Calculated properties

Formula	Symmetry	Case	observed	Functional	Remark	Result
SrGaSiH	P3m1	-	-	DFT (PBE)	-	ΔE$_f$ -0.42 eV/atom
Sr3Sn2O7	Cmcm	-	-	HSE06 hybrid DFT	-	calculated band gap 4.14 eV
monoclinic Na$_6$ZnSn$_2$	C2/m, #12	-	volume 28.26 Å³/atom (293 K, diffraction)	r2SCAN meta-GGA	-	cell volume per atom 28.0 Å³ per atom
cubic RbPdCrF$_6$	F-43m, #216	-	-	HSE06 hybrid DFT	-	largest atom-resolved magnetic moment 2.48 Bohr magnetons; saturation magnetic polarisation J$_s$ 0.42 T; min(E$_{non}$-FM) − E$_{FM}$ 18 meV per magnetic atom
cubic Sc$_2$NiAl	Fm-3m, #225	-	-	r2SCAN meta-GGA	-	ΔE$_f$ -0.41 eV/atom
CsZr2Se4	P2/m	no spin	-	DFT (PBE)	-	calculated density 4.64 g/cm3; cohesion energy 4.80 eV/atom; DOS at E$_F$ 0.39 per eV per atom
Na2CrMoS4	P3m1	-	-	r2SCAN meta-GGA	-	cell volume per atom 18.4 Å³ per atom
tetragonal CaCrSb	P4/nmm, #129	-	-	r²SCAN+rVV10	-	largest atom-resolved magnetic moment 3.83 Bohr magnetons; saturation magnetic polarisation J$_s$ 0.00 T; min(E$_{non}$-FM) − E$_{FM}$ -426 meV per magnetic atom
tetragonal PrNiGe	I4$_1$md, #109	-	-	DFT (PBE)	-	calculated density 7.25 g/cm3; decomposition energy (negative if stable) -39 meV atom⁻¹; DOS at E$_F$ 0.80 per eV per atom
half-Heusler YPtSb	-	-	band gap 0.16 eV (high-temperature resistivity)	HSE06 hybrid DFT	-	calculated lowest direct bandgap 0.79 eV
orthorhombic WRuB	Cmcm, #63	spin polarization neglected	-	r2SCAN meta-GGA	-	ΔE$_f$ -0.12 eV/atom
hexagonal Ti$_5$P$_3$	P6$_3$/mcm, #193	-	-	r2SCAN meta-GGA	the magnetic order is undecided	magnetic moment per atom 0.13 μ_B/atom
BaUAu4	P6/mmm	-	-	DFT (PBE)	-	cell volume per atom 25.9 Å³ per atom
CaSiF6	R-3	-	-	HSE06 hybrid DFT	-	magnetic moment per atom 0.00 μ_B/atom
monoclinic Li$_4$Mn$_3$CrO$_8$	C2/m, #12	-	-	r²SCAN+U	-	cell volume per atom 9.1 Å³ per atom
monoclinic Ti$_2$Cl$_5$	Cm, #8	-	-	r²SCAN+U+rVV10	the magnetic order is undecided	largest atom-resolved magnetic moment 1.41 Bohr magnetons; saturation magnetic polarisation J$_s$ 0.21 T; min(E$_{non}$-FM) − E$_{FM}$ 0.0 meV per magnetic atom